Calculated properties

Formula  Space group  System  Functional  Remark  Result  measured
Pb$_5$Sn$_2$Se$_7$  No. 71  Immm ordering, 29% unlike pairs  SOGGA11  -  energy relative to the Immm order with 43% unlike pairs 0.836 meV/atom  -
β-lithium nitride  No. 194  strained +3% in shear between [11$\bar{2}$0] and [1$\bar{1}$00]  DFT-r2SCAN  -  hole mass (harmonic mean over directions) 1.161 m_e; energy relative to the unstrained cell 0.704 meV/atom; shear stress 1.201 GPa  -
Ti$_2$Mo$_3$  No. 166  with the lattice vectors of V$_2$Mo$_3$  DFT-HSE06  -  calculated band gap 0.0 eV  -
Ca2Cu2BiSb  P-4m2  -  SevenNet-0 (machine-learned potential)  -  volume 24 Å³ per atom  -
TiCoCuZn  No. 216  -  HSEsol  -  elastic constant C44 128.0 GPa; largest spin moment on one atom 1.851 μB; Poisson's ratio (Hill average) 0.270; longitudinal speed of sound in a polycrystal 5.791 km/s; transverse speed of sound in a polycrystal 3.251 km/s; elastic Debye temperature 460.1 K  -
MnFe$_2$Al$_3$  No. 123  -  DFT-PBEsol  -  elastic constant C13 138.3 GPa; elastic constant C33 250.3 GPa; elastic constant C44 143.9 GPa; largest spin moment on one atom 2.134 μB; magnetocrystalline anisotropy (positive for an easy axis) 0.066 meV/atom; magnetocrystalline anisotropy per volume (positive for an easy axis) 0.890 MJ/m³  -
TiRuPd2Si5  P3m1  -  DFT-r2SCAN  -  volume 16 Å³ per atom  -
MgHgZn$_4$Te$_6$  No. 156  -  PET-OMat-S+D3(BJ) (machine-learned potential)  without LO-TO splitting  top optical phonon 290 cm⁻¹  -
TiNi$_2$Pd  No. 123  -  SevenNet-0 (machine-learned potential)  doubtful: it relaxed to a cell whose proportions differ from the given one's by over 8%  shear modulus (Hill average) 58.23 GPa; Young's modulus (Hill average) 157.5 GPa; elastic constant C11 242.4 GPa; elastic constant C12 142.1 GPa; elastic constant C13 155.2 GPa; elastic constant C33 214.5 GPa  -
FeCo  R-3m  -  DFT-r2SCAN  doubtful: it relaxed to a cell whose proportions differ from the given one's by over 8%  density of states within about 0.2 eV of the Fermi level 0.679 states/eV per atom; mean Fermi velocity 4.182 10⁵ m/s; spin polarisation near the Fermi level -63.73 %; largest spin moment on one atom 2.927 μB  FeCo (Pm-3m): ordered moment 2.9 μB (for Fe)
TiTa5NiPt  Pmm2  -  r2SCAN+rVV10  -  density of states within about 0.2 eV of the Fermi level 0.629 states/eV per atom  -
Mg2KAlTe4  I-42m  -  DFT-HSE06  -  energy of formation -0.9 eV per atom  -
Ag$_4$CuCl$_5$  No. 160  biaxial ε$_∥$ = +2.4%, (0001) plane  DFT-r2SCAN  -  mean electron mass 0.30 electron masses  -
InGaSb2  P-4m2  -  DFT-r2SCAN  -  elastic constant C13 41.11 GPa; elastic constant C33 81.54 GPa; elastic constant C44 19.02 GPa; Poisson's ratio (Hill average) 0.331; longitudinal speed of sound in a polycrystal 3.407 km/s; transverse speed of sound in a polycrystal 1.710 km/s  -
arsenic monosulfide  No. 225  -  HSE06+D3(BJ)  doubtful: it includes the strain energy of another functional's geometry  energy relative to the C2/c structure 430.2 meV/atom  -
PtSe2  R-3m  -  vdW-DF2  -  elastic constant C33 26.73 GPa; elastic constant C44 2.76 GPa; Poisson's ratio (Hill average) 0.316  -
TaCoSi  F-43m  on the lattice of WCoSi  DFT (LDA)  -  largest spin moment on one atom 0.000 μB  -
nickel tungstate  No. 13  biaxial ε$_∥$ = +2%, (010) plane  PBEsol+DMFT  -  largest lasting moment of a d shell in the paramagnet 1.845 μB; largest instantaneous moment of a d shell 1.892 μB  -
TiNbCo$_5$Ni  No. 25  -  DFT-PBEsol  -  energy of formation -0.3 eV per atom  -
CoPdAu2In  P3m1  +1% uniaxial strain along [0001]  DFT-HSE06  -  calculated band gap 0.0 eV  -
Al$_2$Pt$_3$Cu$_2$  No. 160  -  EAM (force field)  doubtful: it relaxed to a cell whose proportions differ from the given one's by over 8%  volume 14 Å³ per atom  -
Na$_5$CuO$_2$Te  No. 123  -  DFT-PBEsol  -  lattice constant a 4.699 Å; lattice constant c 8.336 Å; density 3.050 g/cm³; mean distance to the nearest neighbour 2.264 Å  -
NiAsO2  P1  spins ferromagnetic  AM05  -  density of states within about 0.4 eV of the Fermi level 0.442 states/eV per atom; spin polarisation near the Fermi level -36.34 %; largest spin moment on one atom 1.172 μB  -
W2TiMoTe8  Pmm2  -  rev-vdW-DF2  -  energy of formation -0.2 eV per atom  -
IrNiAg$_3$Pt$_2$  No. 8  -  DFT (LDA)  -  calculated band gap 0.0 eV  -
Ga$_3$Al$_3$P$_4$Sb$_2$  No. 156  -  Hartree-Fock  -  calculated band gap 6.2 eV  -
NiAs-type titanium monotelluride  -  at 1.5 GPa  optB86b-vdW  -  volume 21 Å³ per atom  TiTe (P63/mmc) at ambient pressure: volume 20.34 Å³/atom (diffraction)
Ti2TaV3C4  P-3m1  at 12 GPa  DFT-r2SCAN  -  change in volume -5.415 %  -
bismuth phosphate  No. 63  -  DFT-r2SCAN  -  onset of strong absorption (10 per μm) 4.401 eV; reflectance at 589 nm 11.29 %; refractive index at 589 nm 2.012; extinction coefficient at 589 nm 0.000; refractive index at 193 nm 2.197; extinction coefficient at 193 nm 0.775  -
FeHfF$_6$  No. 148  -  DFT-PBEsol  -  energy of formation -3.1 eV per atom  -
rock-salt HgO  Fm-3m  started as rocksalt  DFT (LDA)  -  reflectance at 589 nm 31.88 %; refractive index at 589 nm 2.973; extinction coefficient at 589 nm 1.294; refractive index at 193 nm 1.478; extinction coefficient at 193 nm 1.520  HgO (yellow, Pnma): refractive index 2.37
Ca$_2$VO$_4$  No. 122  magnetic moments reversed on every other (001) plane  DFT-PBEsol  -  volume 15 Å³ per atom  -